When H4FeMnO4 in P2/m is calculated with DFT-HSE06 (remark: not the ground state), the largest local spin magnetic moment μ_spin is 4.316 μB.
When neutral V_Mg in rutile MgF2 in P42/mnm, tetragonal (cell size N_atoms = 24) is calculated with r2SCAN+rVV10 (remark: doubtful: the cell, or its vacuum, may be too small for this result), the largest local spin magnetic moment μ_spin is 0.446 μB.
When the (001) facet of stranskiite (CuZn2As2O8) (film thickness 12.6 Å) is calculated with PBEsol0, the largest local spin magnetic moment μ_spin is 0.749 μB.
When Bi2 Mn1 Se2 Te2 in R-3m, rhombohedral is calculated with PBE+D3(BJ), the largest local spin magnetic moment μ_spin is 4.270 μB.
When NiO in R-3m (under -3% of biaxial strain in the (0001) plane) is calculated with LAK, the largest local spin magnetic moment μ_spin is 1.592 μB. In experiments on unstrained NiO (NaCl type, rhombohedrally distorted, R-3m), the ordered moment is 1.8 μB (for Ni).
When Mn3 Sn1 in P63/mmc, hexagonal is calculated with DFT-PBEsol, the largest local spin magnetic moment μ_spin is 1.642 μB. As measured, it has an ordered moment of 3 μB (for Mn, by neutron diffraction).
We ran DFT-HSE06 on Br2 Fe2 O5 Sr3 in I4/mmm, tetragonal (remark: not the ground state) and found that its largest local spin magnetic moment μ_spin is 3.920 μB. Experimentally, Br2 Fe2 O5 Sr3 (I4/mmm) has an ordered moment of 4.07 μB (for Fe, at 2 K, by neutron diffraction, on a powder).
When a neutral N vacancy (next to 1 Al and 3 Sc) in ScAlN2 in P3m1 (36-atom cell) is calculated with DFT-PBEsol, the largest local spin magnetic moment μ_spin is 0.122 μB.
We ran mBJ on As_O (site 4 of 4) in Hf1 O8 Ti1 Zr2 in P2, monoclinic (As doping level: 4.17%) and found that its largest local spin magnetic moment μ_spin is 0.448 μB.
When Cl3 Gd1 in P63/m, hexagonal is calculated with DFT-PBE, the largest local spin magnetic moment μ_spin is 6.782 μB.
We ran DFT-PBE on Nb_W in Hf1 O5 W1 in Pmma, orthorhombic (1/4 substitution) and found that its largest local spin magnetic moment μ_spin is 0.102 μB.
When Br2 Ni1 in R-3m, rhombohedral is calculated with LDA (VWN), the largest local spin magnetic moment μ_spin is 1.339 μB. In the lab, Br2 Ni1 (R-3m) shows an ordered moment of 2 μB (for Ni).
When As_S in Ba1 S2 in C2/c, monoclinic (As doping level: 6.25%) is calculated with DFT-PBEsol, the largest local spin magnetic moment μ_spin is 0.575 μB.
When Si6CN7 in P1 (middle pair) is calculated with DFT-PBEsol, the largest local spin magnetic moment μ_spin is 0.358 μB and the pair association energy (negative favors association) is -0.163 eV.
When O3 Ti1 V1 in R-3, rhombohedral is calculated with DFT-PBE, the largest local spin magnetic moment μ_spin is 1.890 μB.
We ran DFT-r2SCAN on a two-dimensional structure of Ag1 Cr1 P2 Se6 in C2, monoclinic (1-layer-thick film) and found that its largest local spin magnetic moment μ_spin is 3.084 μB.